Formula	Symmetry	System	Theory	Remark	Result	measured
cubic CaGeO3 perovskite	Pm-3m	-	hybrid DFT (HSE06)	-	calculated bandgap energy 2.8 eV	-
HfTa6Mo2	C2/m, #12	-	SCAN+rVV10	-	DOS near EF (about ±0.2 eV) 0.988 states/eV per atom	-
Au4In2SnSb (100)	I4/mmm, #139	film thickness 11.2 Å	DFT (r2SCAN)	-	work function 4.3 eV	-
Mn2CoAl	P4mm, #99	-	DFT (r2SCAN)	doubtful: a reported test of magnetic order or of stability may not show what is said of it	net magnetic moment μ 1.9 Bohr magnetons per atom	Mn2CoAl (F-43m): saturation moment per atom 0.4875 μB (polycrystal, 5 K, SQUID)
GaAl6P4As3	R3m, #160	neutral antisite Ga on the P sublattice (site 4 of 4), supercell of 42 atoms	DFT (r2SCAN)	-	average outward relaxation of the first-neighbor shell around the defect 0.102 angstrom; maximum host-atom displacement 0.111 angstrom	-
ordered Mn2Ga0.5Al0.5 (100)	Cmmm, #65	film thickness 7.8 Å	HISS	doubtful	spin polarization near the Fermi level -25.51 %	-
MnRhAs	P6_3mc, #186	-	DFT (PBEsol)	-	lowest q = 0 optical phonon frequency ν_opt (minus sign if imaginary) 83.35 cm-1	-
ordered PbSe0.75Te0.25 (100)	Imm2, #44	film thickness 6.2 Å	DFT-LDA	doubtful: it includes the strain energy of another functional's geometry	surface energy γ 0.2 J m-2	-
Al3As2Sb	P1, #1	neutral vacant Al site (site 3 of 6), supercell of 24 atoms	DFT (PBEsol)	-	calculated widest DOS gap near the Fermi level EF 0.642 eV; calculated E_LUMO − E_HOMO 0.000 eV	-
ZrV2B2	I4/mmm	(100) surface, 8.5 Å film	DFT (r2SCAN)	-	DOS near EF (about ±0.2 eV) 0.774 states/eV per atom	-
ordered Mg0.5Zn0.5Se (010)	Pmc2_1, #26	film thickness 14.2 Å	HSEsol	doubtful: it includes the strain energy of another functional's geometry	surface energy γ 0.5 J m-2	-
Mg2SnSiAs4	I-4	Ca substituting for Mg (site 2 of 2), 1 in 10	RS-DDH	-	calculated widest DOS gap near the Fermi level EF 1.667 eV; calculated E_LUMO − E_HOMO 1.667 eV	-
ScHfP2	R-3m, #166	-	DFT (PBEsol)	-	DOS near EF (about ±0.2 eV) 0.348 states/eV per atom; mean Fermi velocity ⟨vF⟩ 6.888 10⁵ m/s; VRH shear modulus G 80.21 GPa; modulus of elasticity (Hill average) 198.8 GPa; c11 229.6 GPa; c12 62.19 GPa	-
ordered In0.6Al0.4N	R-3m, #166	neutral vacant In site (site 2 of 2), 40-atom cell, chemical potentials of the pure elements	r2SCAN+D3(BJ)-ATM	-	formation energy E_f 4.5 eV	-
In2Ga5As2Sb5	Imm2	neutral As-on-Sb antisite (next to 4 Ga), 28-atom cell	DFT (r2SCAN)	-	average outward relaxation of the first-neighbor shell around the defect -0.126 angstrom; maximum host-atom displacement 0.136 angstrom	-
MgPb2SSe2	P3m1, #156	neutral vacant Mg site, supercell of 24 atoms	hybrid DFT (HSE06)	-	calculated widest DOS gap near the Fermi level EF 0.508 eV; calculated E_LUMO − E_HOMO 0.132 eV	-
K2PbSeTe (010)	P2_1/m, #11	film thickness 6.8 Å	hybrid DFT (HSE06)	-	calculated bandgap energy 2.5 eV	-
Ti2Cr2GaS8	Imm2, #44	substitutional P impurity at the S site (next to 2 Cr, 1 Ga and 1 Ti), 1-in-16 replacement	PET-OMat-S (machine-learned potential)	-	ΔE_sub 1.1 eV	-
B8 aluminum monophosphide (10-10)	-	film thickness 18.6 Å	PET-OMat-S (machine-learned potential)	-	surface energy γ 0.9 J m-2	-
Sc3Zr (0001)	P6_3/mmc, #194	film thickness 10.1 Å	hybrid DFT (HSE06)	-	work function 3.7 eV	-
In2Si2O7	C2/m	Rh substituting for Si, 1 in 6	mTASK	-	total spin magnetic moment of the cell 1 μB; highest spin moment of any atom 0.601 μB	-
ordered LaZn0.25Cd0.5Hg0.25Si	C2, #5	-	DFT (PBEsol)	-	cell volume per atom 24 Å³ per atom	-
Sc5Ru4In (110)	P4/mmm, #123	film thickness 4.5 Å	DFT (PBEsol)	-	work function 3.6 eV	-
ZnGaNO (010)	Pmc2_1, #26	film thickness 16.7 Å	HSE12s	-	electron affinity 4.0 eV	-